Calculated properties

At the GGA-PBEsol level, tetragonal Ni9Al2Si (space group No. 123) (P = 6 GPa) shows a mean atomic volume of 10.4 Å³/atom. According to rVV10, orthorhombic SiCl2F3I (space group No. 64) has a mean atomic volume of 22.5 Å³/atom. At the DFT-LDA level, CdI2-type VTe2 (under biaxial strain of +1.5% in the (0001) plane) (remark: doubtful) shows a mean atomic volume of 23.0 Å³/atom. In experiments on unstrained VTe2 (C2/m), the volume is 24.47 Å³/atom (diffraction). According to r²SCAN, rhombohedral Ge4S2SeTe (space group No. 160) (R3m ordered phase, 10% dissimilar pairs) has a mean atomic volume of 23.4 Å³/atom. At the PET-OMAD-S (machine-learned potential) level, In3Al2PSb4 (space group C2) (-1.5% biaxial strain in the (001) plane) shows a mean atomic volume of 29.6 Å³/atom. According to GGA-PBEsol, SnSi2O6 (space group C2) has a mean atomic volume of 14.1 Å³/atom. According to r²SCAN+rVV10, trigonal TiSn2Pt2Se10 (space group No. 156) has a mean atomic volume of 23.5 Å³/atom. At the r²SCAN level, cubic Ru6CoAl (space group No. 200) shows a mean atomic volume of 13.7 Å³/atom. According to r²SCAN, tetragonal Lu8Fe2InGa5 (space group No. 139) has a mean atomic volume of 20.3 Å³/atom. According to HSE, hexagonal ZrCuSi (space group No. 194) has a mean atomic volume of 15.7 Å³/atom. At the SCAN level, tetragonal SiGe7 (space group No. 115) shows a mean atomic volume of 22.4 Å³/atom. At the DFT-LDA level, L12 Pt3In (space group No. 221) (ε_[110] = -0.8%, uniaxial) shows a mean atomic volume of 15.6 Å³/atom. Experimentally, unstrained Pt3In (Pm-3m) has a volume of 15.86 Å³/atom (diffraction). According to BLYP+D3(BJ), rhombohedral MgHg3S4 (space group No. 160) (under biaxial strain of +2.4% in the (0001) plane) has a mean atomic volume of 26.3 Å³/atom. According to MACE-MPA-0 (machine-learned potential), orthorhombic Nb11Ru (space group No. 71) (ε_[010] = +3%, uniaxial) has a mean atomic volume of 18.0 Å³/atom. According to GGA-PBEsol, orthorhombic V3MnIr4 (space group No. 65) has a mean atomic volume of 13.3 Å³/atom. At the HSE06+D3 level, trigonal HfPt2S2Se4 (space group No. 156) (under biaxial strain of -0.8% in the (0001) plane) shows a mean atomic volume of 21.8 Å³/atom. At the GGA-PBEsol level, orthorhombic Ir2Rh4Al3Ge3 (space group No. 47) shows a mean atomic volume of 13.7 Å³/atom. At the r²SCAN level, monoclinic Hf2PtNiSi4 (space group No. 6) (under biaxial strain of -0.75% in the (001) plane) shows a mean atomic volume of 14.6 Å³/atom. According to SevenNet-l3i5 (machine-learned potential), tetragonal Nb5MoRu4 (space group No. 123) has a mean atomic volume of 16.3 Å³/atom. According to r²SCAN, Ag2Ga2STe3 (space group Pm) (P1 order with 50% unlike pairs) has a mean atomic volume of 28.7 Å³/atom. According to BEEF-vdW, cubic Yb3InC (space group No. 221) has a mean atomic volume of 25.9 Å³/atom. At the HSE06+D3 level, C10H6Cl2N2S2 (space group P-1) shows a mean atomic volume of 13.0 Å³/atom. Experimentally, it has a volume of 12.72 Å³/atom (153 K, diffraction). At the r²SCAN+D3(BJ) level, orthorhombic HfO3 (space group No. 63) (under biaxial strain of +1% in the (010) plane) shows a mean atomic volume of 11.7 Å³/atom. At the r²SCAN+D3(BJ) level, P4SeO7 (space group P-1) (at 4 GPa) shows a mean atomic volume of 13.1 Å³/atom.